- Sb2AsPO8, atomically thin sheet: DFT (PBEsol) (remark: doubtful) electron affinity χ 3.16 eV
- (11-20) GaInSb2 surface (P3m1, No. 156), 8.9 Å film: DFT (PBE) (remark: doubtful: it includes the strain energy of another functional's geometry) γ_surf 0.30 J m-2
- (11-20) InB3P2Sb2 surface (R3m, No. 160), 9.3 Å film: DFT (PBE) ionisation energy 4.73 eV
- Mg3CaTe8 (R-3, No. 148): DFT (r2SCAN) ΔE_f -0.83 eV/atom
- (001) orthorhombic SnF2 surface, 16.3 Å film: DFT (PBEsol) nearest-neighbor distance averaged over all atoms 2.076 Å, slab thickness between the outermost nuclei 16.54 Å, shortest interatomic contact 2.070 Å
- stannite ZnCu2GeS4 (I-42m, No. 121), neutral Zn monovacancy (V_Zn), 32-atom cell: PW91 (remark: doubtful: the moment doesn't fit the electron count, so bands are partly filled on this k-mesh) total spin magnetic moment of the cell 0.840 μ_B, maximum local spin moment 0.050 μ_B
- Bi2GaSbTe6, atomically thin sheet: MACE-MPA-0+D3(BJ) (machine-learned potential) (remark: doubtful: the cell and its end members may not have kept one structure) mixing enthalpy ΔH_mix with respect to Bi3SbTe6 and Ga3SbTe6 in the same 2D structure 18.98 meV/atom
- WHfO4 (Cmmm, No. 65): DFT (r2SCAN) unit cell dimension a 6.764 Å, lattice parameter b 6.934 Å, length of lattice vector c 3.049 Å, ρ 9.900 g/cm3, nearest-neighbor distance averaged over all atoms 2.031 Å, shortest interatomic contact 2.004 Å
- HfScSi (P63/mmc, No. 194): DFT (PBEsol) ΔE_f -0.55 eV/atom
- GeBiInTe4 (R3m, No. 160), atomically thin sheet, 2 layers: rVV10 (remark: doubtful) electron affinity χ 4.67 eV
- AgCr2Te4 (I41/amd, No. 141), substitutional Bi impurity at the Ag site (Bi_Ag), 1 in 4: DFT (PBE) (remark: doubtful) average DOS within approximately ±0.4 eV of the Fermi level 0.276 states/eV per atom, near-E_F spin polarization 40.37 %
- CeNiAs (P63/mmc), (11-20) surface, 8.1 Å film: SevenNet-0 (machine-learned potential) γ_surf 1.09 J m-2
- (001) Al3Y2As2 surface (C2/m, No. 12), 7.0 Å film: DFT-LDA average DOS within approximately ±0.2 eV of the Fermi level 0.346 states/eV per atom
- MgZn3Si4N8 (P1): PET-OMAD-S (machine-learned potential) polycrystalline shear modulus in the Voigt-Reuss-Hill approximation 111.8 GPa, modulus of elasticity (Hill average) 281.1 GPa, largest normal-mode wavenumber at the simulation cell's Brillouin-zone center 922.8 cm^-1, mixing energy relative to MgSiN2 and ZnSiN2 in the Pna21 structure -1.161 meV/atom, ν (Hill average) 0.257, v_L (polycrystal) 8.765 km s⁻¹
- Ni2RbCsCl6 (P-6m2, No. 187): PET-OMat-S (machine-learned potential) polycrystalline shear modulus in the Voigt-Reuss-Hill approximation 5.84 GPa, modulus of elasticity (Hill average) 15.64 GPa, largest normal-mode wavenumber at the simulation cell's Brillouin-zone center 264.7 cm^-1, mixing energy relative to RbNiCl3 and CsNiCl3 in the P63/mmc structure 2.073 meV/atom, ν (Hill average) 0.340
- BiCaS2F (P4/nmm, No. 129), atomically thin sheet, 1 layer: HSE06@PBE calculated E_g (direct) 1.153 eV
- (100) monoclinic GaAlO3 surface, 17.7 Å film: HSE06@PBE calculated E_g (direct) 4.764 eV [experiment: GaAlO3 (alloy, R-3c): band gap 6.45 eV (film, XPS energy-loss onset)]
- epsilon-SnAg3 (Pmmn, No. 59): DFT (PBEsol) ΔE_f -0.05 eV/atom [experiment: formation enthalpy -18.76 kJ/mol (298.15 K, solid-state EMF at 327-427 K)]
- ScAlO3 (C2/m), (100) surface, 18.5 Å film: DFT-LDA electron affinity χ 2.73 eV
- NbTa2TiC4 (Cmmm, No. 65), substitutional Ge impurity at the C site (Ge_C) (next to 1 Nb, 4 Ta and 1 Ti), 25% Ge: WC average DOS within approximately ±0.4 eV of the Fermi level 0.401 states/eV per atom
- D023 Al3Hf (I4/mmm, No. 139), substitutional Mo impurity at the Hf site (Mo_Hf), 1 in 10: DFT (PBEsol) average DOS within approximately ±0.4 eV of the Fermi level 0.320 states/eV per atom
- Hf3SeS4Te, sheet: DFT (PBE) electron affinity χ 4.95 eV
- (11-20) CrCsS2 surface (R-3m, No. 166), 7.3 Å film: DFT (PBEsol) γ_surf 0.41 J m-2
- (001) B33 NiZr surface (Cmcm, No. 63), 8.1 Å film: DFT (PBE) nearest-neighbor distance averaged over all atoms 2.576 Å, slab thickness between the outermost nuclei 5.954 Å, shortest interatomic contact 2.566 Å